Simulation summary

formula & symmetry & case & experiment & theory & bulk modulus [GPa] \\
\hline
tetragonal Cr8Pt & I4/mmm, #139 & - & - & SevenNet-l3i5 (machine-learned potential) & 246 \\
monoclinic CoN2O8Sr2 & C2/m, #12 & - & - & MACE-MPA-0 (machine-learned potential) & 58 \\
Cd5ZnS2Te4 & P3m1 & - & - & DFT-PBEsol & 47 \\
tetragonal C2Ge2Si3Ta & P-4m2, #115 & - & - & PET-MAD-S 1.6 (machine-learned potential) & 147 \\
Sc5HfAu4 & P4/mmm & - & - & DFT-PBEsol & 105 \\
tetragonal As4BGa2In & P-4m2, #115 & - & - & MACE-MPA-0 (machine-learned potential) & 66 \\
hexagonal chromium dinitride & P6_3/mmc, #194 & - & bulk modulus 286 GPa (in situ high-pressure X-ray diffraction) & DFT-r2SCAN & 350 \\
SrAu4In2 & I4/mmm & - & - & PET-MAD-S 1.6 (machine-learned potential) & 74 \\
LaZrNbO6 & P-31c & on the lattice of LaTiNbO6 & - & DFT-PBEsol & 181 \\
Cu2RhCo4Ni & P4/mmm & - & - & MACE-MPA-0 (machine-learned potential) & 183 \\
Föppl-structure lithium peroxide & - & - & bulk modulus 94.77 GPa (powder, synchrotron XRD in a diamond anvil cell to 57 GPa) & MACE-MPA-0 (machine-learned potential) & 80 \\
orthorhombic GaMgTiZn & Pmmm, #47 & - & - & vdW-DF-C09 & 95 \\
tetragonal CuNb3 & P4/nmm, #129 & - & - & PET-OMat-S (machine-learned potential) & 161 \\
tetragonal vanadium arsenide & I4_1md, #109 & - & - & optB86b-vdW & 155 \\
rhombohedral Cd3S5Se2Zn4 & R3m, #160 & - & - & MACE-MPA-0 (machine-learned potential) & 53 \\
tetragonal Al2CoCuRh2Ti2 & P-4m2, #115 & - & - & DFT-r2SCAN & 183 \\
Pd2NiSn4 & C2/m & - & - & MACE-MPA-0 (machine-learned potential) & 72 \\
trigonal Fe2Ga & P-3m1, #164 & - & - & DFT-PBEsol & 178 \\
tetragonal LaLuP2 & P4/mmm, #123 & - & - & DFT-r2SCAN & 82 \\
monoclinic AlBGaP3 & Cm, #8 & keeping the GaAlBAs3 lattice & - & DFT-r2SCAN & 59 \\
rhombohedral Cr3Te4 & R-3, #148 & - & Cr3Te4 (C2/m): bulk modulus 43 GPa (powder, synchrotron XRD in diamond anvil cell to 30 GPa) & SevenNet-0 (machine-learned potential) & 20 \\
tetragonal AuPdPtZn & I4/mmm, #139 & - & - & DFT-r2SCAN & 180 \\
BaCrPO6 & P312 & - & - & MACE-MPA-0 (machine-learned potential) & 105 \\
orthorhombic AlAsPTl & Pmm2, #25 & - & - & MACE-MPA-0 (machine-learned potential) & 64 \\